Relaxed structures from a DFT study of Si on O's site in PbTiO3 (P4mm)

They can include metastable forms and reference structures, such as a clean host or a free molecule. Learned potentials proposed many of the starting structures, and made any amorphous part.

A periodic cell (O35Pb12SiTi12, charge +6), relaxed in r2SCAN with forces of up to 0.15 eV/Å left:
60
Lattice="7.6846 -3.8423 4.4826 3.8423 7.6846 -4.4826 -3.8423 7.6846 4.4826" pbc="T T T"
O 3.886 6.059 -2.57
O 2.191 7.743 -2.526
Si 3.882 7.745 -2.496
Ti 5.929 5.736 -2.322
O 5.948 5.695 -0.555
O 1.951 1.958 -0.433
O 1.884 5.735 -0.44
O 1.876 9.781 -0.448
Pb 4.093 4.031 -0.014
Pb 7.725 3.873 0.108
Pb 7.714 7.65 0.132
Pb 0.054 7.718 0.13
Pb 0.05 11.596 0.074
Pb 3.853 11.575 0.078
Pb 3.845 7.669 0.362
Ti 2.053 2.046 1.434
O 5.826 0.07 1.665
O 3.835 1.879 1.728
O 0.022 5.827 1.746
O 3.874 5.775 1.7
O 1.994 7.72 1.729
O 3.894 9.653 1.666
O 1.902 11.598 1.716
O 7.725 2.007 1.828
O 1.874 3.817 1.805
O 5.75 3.871 1.75
O 7.713 5.763 1.814
O 5.745 7.696 1.774
O 0.018 9.601 1.789
O 1.726 0.076 1.902
O 0.04 1.743 1.897
Ti 1.937 5.748 2.143
Ti 1.966 9.66 2.142
Ti 5.769 1.971 2.186
Ti -1.862 5.78 2.193
Ti -1.816 9.689 2.169
Ti 9.534 1.878 2.285
Ti 5.793 5.759 2.258
Ti 9.537 5.91 2.281
Ti 5.76 9.6 2.28
O 5.715 -1.795 3.909
O 1.973 5.812 3.918
O 2.015 9.677 3.904
O 5.773 1.924 3.957
O 5.737 5.741 4.03
O -1.879 5.754 3.956
O 5.784 9.655 4.035
Pb 0.25 7.637 4.391
Pb 7.556 0.18 4.475
Pb 3.93 3.953 4.57
Pb 3.88 7.74 4.598
O 0.039 5.859 6.115
O 5.815 0.028 6.208
O 1.988 3.875 6.344
O 5.704 3.894 6.334
O 3.894 5.781 6.309
O 5.856 7.729 6.296
O 3.835 1.957 6.351
Ti 1.931 5.871 6.63
Pb 3.81 3.869 8.061

A periodic cell (O35Pb12SiTi12, net moment 2 μB), relaxed in DD-RSH-CAM with forces of up to 0.12 eV/Å left:
60
Lattice="7.6846 -3.8423 4.4826 3.8423 7.6846 -4.4826 -3.8423 7.6846 4.4826" pbc="T T T"
O 3.843 5.766 -2.867
Ti 5.758 5.814 -2.425
O 1.954 5.833 -0.71
O 5.751 5.897 -0.712
O 2.054 9.571 -0.688
O 1.941 1.956 -0.621
Pb 3.924 3.966 0.044
Pb 7.665 3.854 0.14
Pb 7.68 7.64 0.199
Pb 0.003 7.685 0.175
Pb 3.79 7.662 0.184
Pb 0.002 11.509 0.155
Pb 3.811 11.525 0.202
O 1.921 -0.007 1.465
O -0.019 1.936 1.467
Ti 1.912 1.922 1.545
O 3.849 1.932 1.483
O 1.917 3.876 1.464
O 5.754 -0.005 1.645
O 9.611 3.852 1.611
O 7.666 1.922 1.665
O 5.753 3.865 1.654
O 3.85 5.745 1.706
O -0.008 5.753 1.653
O 7.684 5.75 1.738
O 1.897 7.668 1.731
O 0.001 9.596 1.691
O 1.908 11.524 1.728
O 5.764 7.644 1.916
O 3.807 9.587 1.877
Ti 5.71 1.935 2.056
Ti 9.59 1.934 2.06
Ti 1.917 5.713 2.109
Ti 9.643 5.756 2.085
Ti 5.768 5.76 2.237
Ti 1.929 9.605 2.212
Ti 5.744 9.578 2.243
O 5.653 1.93 3.772
O 1.903 5.627 3.819
O 5.698 -1.83 3.903
O -1.838 5.688 3.923
O 1.908 9.611 3.921
Si 1.919 1.912 3.959
O 5.752 5.677 3.953
O 5.747 9.596 4.003
Pb 7.577 0.11 4.519
Pb 0.107 7.591 4.531
Pb 7.578 11.437 4.494
Pb 3.85 7.684 4.64
Pb 3.866 3.844 4.713
O 5.775 0.012 6.167
O 5.782 3.83 6.233
O 0.009 5.782 6.158
O 3.842 5.769 6.223
O 5.766 7.673 6.157
O 3.871 1.922 6.388
O 1.91 3.868 6.39
Ti 5.774 5.765 6.624
Ti 5.757 1.899 6.696
Ti 1.908 5.758 6.675

A periodic cell (O35Pb12SiTi12, charge -1, net moment 1 μB), relaxed in DD-RSH-CAM with forces of up to 0.12 eV/Å left:
60
Lattice="7.6846 -3.8423 4.4826 3.8423 7.6846 -4.4826 -3.8423 7.6846 4.4826" pbc="T T T"
O 3.837 5.769 -2.861
Ti 5.766 5.797 -2.45
O 1.855 5.75 -0.742
O 5.76 5.913 -0.738
O 2.066 9.574 -0.726
O 1.937 1.976 -0.616
Pb 3.834 7.732 0.049
Pb 7.661 3.861 0.122
Pb 3.901 3.987 0.059
Pb 0.004 7.685 0.218
Pb 7.68 7.679 0.18
Pb -0.005 11.486 0.152
Pb 3.818 11.504 0.202
O 1.921 -0.014 1.436
O -0.035 1.931 1.431
O 3.847 1.94 1.449
O 1.899 3.882 1.445
O 5.741 -0.011 1.622
Ti 1.901 1.921 1.564
O 7.658 1.905 1.612
O 9.601 3.845 1.601
O 5.769 3.865 1.637
O -0.013 5.734 1.65
O 7.684 5.75 1.7
O 0.008 9.619 1.696
O 1.915 11.515 1.73
O 3.85 5.693 1.793
O 1.842 7.669 1.811
O 5.768 7.644 1.88
O 3.795 9.573 1.882
Ti 5.711 1.93 2.005
Ti 9.575 1.916 2.041
Ti 9.626 5.77 2.043
Ti 1.936 5.732 2.122
Ti 5.772 5.774 2.23
Ti 1.928 9.591 2.236
Ti 5.744 9.578 2.221
O 5.626 1.928 3.725
O 1.889 5.6 3.831
O 5.682 -1.846 3.905
Si 1.905 1.913 3.936
O -1.84 5.678 3.941
O 5.849 5.747 3.938
O 1.908 9.625 3.947
O 5.756 9.581 3.974
Pb 7.603 0.119 4.503
Pb 0.093 7.591 4.515
Pb 7.579 11.436 4.488
Pb 3.825 3.768 4.565
Pb 3.854 7.64 4.637
O 0.01 5.777 6.148
O 5.771 7.667 6.121
O 5.767 0.018 6.156
O 5.84 3.833 6.302
O 3.841 5.814 6.285
O 3.888 1.927 6.374
O 1.903 3.867 6.387
Ti 5.749 5.743 6.629
Ti 5.761 1.907 6.711
Ti 1.916 5.749 6.675

A periodic cell (O35Pb12SiTi12, charge -2), relaxed in DD-RSH-CAM:
60
Lattice="7.6846 -3.8423 4.4826 3.8423 7.6846 -4.4826 -3.8423 7.6846 4.4826" pbc="T T T"
O 3.833 5.775 -2.848
Ti 5.781 5.784 -2.434
O 1.863 5.76 -0.732
O 5.745 5.939 -0.717
O 2.069 9.56 -0.697
O 1.939 1.969 -0.635
Pb 7.619 7.713 0.045
Pb 7.683 3.878 0.144
Pb 3.889 3.964 0.07
Pb 3.867 7.731 0.054
Pb 3.871 11.459 0.076
Pb 0.013 7.689 0.224
Pb 0.012 11.501 0.175
O 1.912 -0.017 1.443
O 1.896 3.894 1.439
O -0.034 1.919 1.452
O 3.851 1.942 1.456
O 5.755 -0.004 1.641
Ti 1.895 1.921 1.64
O 7.664 1.915 1.616
O 9.605 3.841 1.611
O 5.764 3.865 1.641
O -0.01 5.748 1.657
O 0.011 9.611 1.689
O 3.851 5.691 1.799
O 7.689 5.705 1.774
O 1.849 7.671 1.816
O 1.867 11.527 1.808
O 5.767 7.633 1.899
O 3.794 9.581 1.902
Ti 5.719 1.933 2.006
Ti 9.59 1.927 2.048
Ti 1.94 5.745 2.119
Ti 9.612 5.786 2.07
Ti 5.788 5.776 2.249
Ti 1.937 9.612 2.248
Ti 5.746 9.58 2.213
O 5.636 1.933 3.727
O 1.888 5.594 3.83
O 5.752 -1.905 3.92
Si 1.912 1.912 3.967
O -1.89 5.746 3.954
O 5.834 5.743 3.962
O 1.909 9.617 3.96
O 5.753 9.586 3.971
Pb 7.599 0.1 4.541
Pb 0.068 7.591 4.548
Pb 7.604 11.461 4.493
Pb 3.798 3.767 4.562
Pb 3.862 7.656 4.643
O 5.774 7.676 6.119
O 5.819 0.015 6.249
O 0.012 5.828 6.229
O 5.831 3.834 6.282
O 3.843 5.814 6.261
O 3.886 1.926 6.382
O 1.91 3.872 6.384
Ti 5.751 5.74 6.617
Ti 5.744 1.908 6.723
Ti 1.92 5.739 6.691

A periodic cell (O35Pb12SiTi12, charge +1, net moment 3 μB), relaxed in DD-RSH-CAM with forces of up to 0.13 eV/Å left:
60
Lattice="7.6846 -3.8423 4.4826 3.8423 7.6846 -4.4826 -3.8423 7.6846 4.4826" pbc="T T T"
O 3.837 5.763 -2.836
Ti 5.759 5.812 -2.417
O 1.937 5.825 -0.667
O 5.754 5.872 -0.703
O 2.032 9.586 -0.672
O 1.93 1.936 -0.572
Pb 3.969 3.994 0.039
Pb 7.666 3.856 0.162
Pb 3.761 7.644 0.174
Pb 7.703 7.609 0.188
Pb 0.001 7.692 0.176
Pb 0.015 11.499 0.172
Pb 3.781 11.544 0.182
Ti 1.924 1.934 1.365
O 1.921 0.005 1.491
O -0.004 1.932 1.498
O 3.839 1.929 1.497
O 1.918 3.857 1.487
O 9.61 3.85 1.648
O 5.755 -0.016 1.657
O 7.666 1.918 1.688
O 5.753 3.868 1.662
O 3.853 5.749 1.697
O -0.018 5.757 1.66
O 7.683 5.754 1.739
O 1.899 7.673 1.724
O -0.01 9.598 1.718
O 1.907 11.521 1.721
O 3.834 9.588 1.825
O 5.763 7.67 1.854
Ti 5.716 1.932 2.067
Ti 9.588 1.932 2.107
Ti 1.914 5.715 2.101
Ti 9.641 5.761 2.102
Ti 5.769 5.777 2.227
Ti 1.943 9.602 2.206
Ti 5.747 9.582 2.288
O 5.669 1.924 3.782
O 1.906 5.649 3.812
O 5.707 -1.866 3.901
Si 1.923 1.912 3.879
O -1.872 5.701 3.916
O 5.756 5.711 3.942
O 1.934 9.606 3.911
O 5.747 9.588 4.016
Pb 7.541 0.141 4.52
Pb 0.139 7.557 4.524
Pb 7.567 11.423 4.527
Pb 3.888 3.877 4.689
Pb 3.844 7.679 4.659
O 5.771 0.018 6.166
O 5.773 3.849 6.232
O 0.012 5.773 6.155
O 3.852 5.763 6.232
O 5.763 7.661 6.198
O 3.843 1.926 6.336
O 1.918 3.84 6.335
Ti 5.775 5.77 6.625
Ti 5.739 1.911 6.691
Ti 1.91 5.741 6.677

A periodic cell (O35Pb12SiTi12, charge +1, net moment 1 μB), relaxed in DD-RSH-CAM with forces of up to 0.13 eV/Å left:
60
Lattice="7.6846 -3.8423 4.4826 3.8423 7.6846 -4.4826 -3.8423 7.6846 4.4826" pbc="T T T"
O 3.845 5.76 -2.858
Ti 5.756 5.826 -2.437
O 1.937 5.826 -0.696
O 5.769 5.865 -0.729
O 2.046 9.595 -0.706
O 1.938 1.952 -0.587
Pb 3.944 3.974 0.038
Pb 7.657 3.844 0.13
Pb -0.001 11.495 0.148
Pb -0.001 7.686 0.177
Pb 3.768 7.655 0.191
Pb 7.678 7.643 0.294
Pb 3.803 11.52 0.291
O 1.935 -0.006 1.481
O -0.022 1.943 1.47
Ti 1.925 1.933 1.467
O 3.845 1.931 1.494
O 1.918 3.86 1.492
O 5.74 -0.013 1.642
O 9.604 3.853 1.621
O -0.016 5.74 1.646
O 7.662 1.914 1.676
O 5.757 3.872 1.657
O 3.851 5.742 1.701
O 7.677 5.796 1.682
O 1.892 7.67 1.727
O 0 9.605 1.71
O 1.953 11.513 1.665
O 5.754 7.655 1.903
O 3.814 9.58 1.87
Ti 5.708 1.936 2.063
Ti 9.583 1.929 2.076
Ti 1.913 5.701 2.109
Ti 9.657 5.753 2.071
Ti 5.755 5.761 2.231
Ti 1.929 9.588 2.21
Ti 5.747 9.583 2.265
O 5.656 1.927 3.775
O 1.9 5.641 3.815
O 5.631 -1.782 3.903
Si 1.918 1.922 3.927
O -1.792 5.627 3.919
O 5.76 5.685 3.944
O 1.913 9.616 3.917
O 5.748 9.589 4.014
Pb 7.572 0.126 4.485
Pb 0.13 7.593 4.502
Pb 7.569 11.429 4.506
Pb 3.858 7.687 4.649
Pb 3.888 3.868 4.733
O 5.735 0.021 6.096
O 0.016 5.737 6.093
O 5.766 7.666 6.18
O 5.788 3.836 6.254
O 3.845 5.773 6.254
O 3.869 1.921 6.398
O 1.913 3.863 6.407
Ti 5.778 5.775 6.645
Ti 5.771 1.903 6.696
Ti 1.907 5.774 6.68

A periodic cell (O35Pb12SiTi12, charge +6), relaxed in r2SCAN:
60
Lattice="7.6846 -3.8423 4.4826 3.8423 7.6846 -4.4826 -3.8423 7.6846 4.4826" pbc="T T T"
O 3.785 5.785 -2.834
Ti 5.688 5.791 -2.444
Ti 2.016 9.575 -2.328
O 5.699 5.764 -0.675
O 1.933 5.879 -0.579
O 1.975 9.581 -0.567
O 1.909 1.971 -0.437
Pb 3.916 4.066 -0.076
Pb 11.378 3.786 0.038
Pb 7.627 3.962 0.013
Pb 3.708 7.701 0.029
Pb 0.001 7.76 0.071
Pb 3.745 11.575 0.1
Pb -0.047 11.496 0.274
Ti 1.895 2.049 1.429
O 7.646 1.936 1.734
O 0 2.044 1.732
O 1.948 3.903 1.652
O 9.531 3.914 1.702
O 5.777 3.951 1.668
O -0.059 5.743 1.73
O 3.829 5.89 1.681
O 1.846 7.706 1.706
Si 7.652 7.74 1.725
O 1.886 11.517 1.662
O 5.652 0.038 1.811
O 1.925 0.097 1.83
O 7.645 6.058 1.809
O 5.957 7.753 1.783
O -0.073 9.62 1.753
O 3.834 9.561 1.769
O 3.779 1.946 1.853
Ti 9.53 1.98 2.129
Ti 5.772 2.052 2.096
Ti 1.895 5.776 2.136
Ti 5.622 5.748 2.208
Ti 1.902 9.596 2.188
Ti -1.859 5.902 2.254
Ti 5.614 9.717 2.318
Pb 3.764 0.084 3.366
O 5.748 -1.889 3.921
O 5.758 2.009 3.866
O 1.895 5.799 3.908
O 5.602 5.695 3.971
O -1.823 5.808 4.02
O 1.889 9.643 3.954
O 5.656 9.713 4.074
Pb 7.485 0.222 4.415
Pb 0.168 7.613 4.402
Pb 3.884 3.925 4.556
Pb 3.819 7.722 4.611
O 5.503 0.066 6.224
O 1.946 3.816 6.247
O -0.009 5.814 6.243
O 3.834 5.801 6.205
O 3.799 1.738 6.35
O 5.645 3.874 6.286
O 5.737 7.695 6.259
Ti 1.955 5.738 6.647
Ti 5.723 5.815 6.678
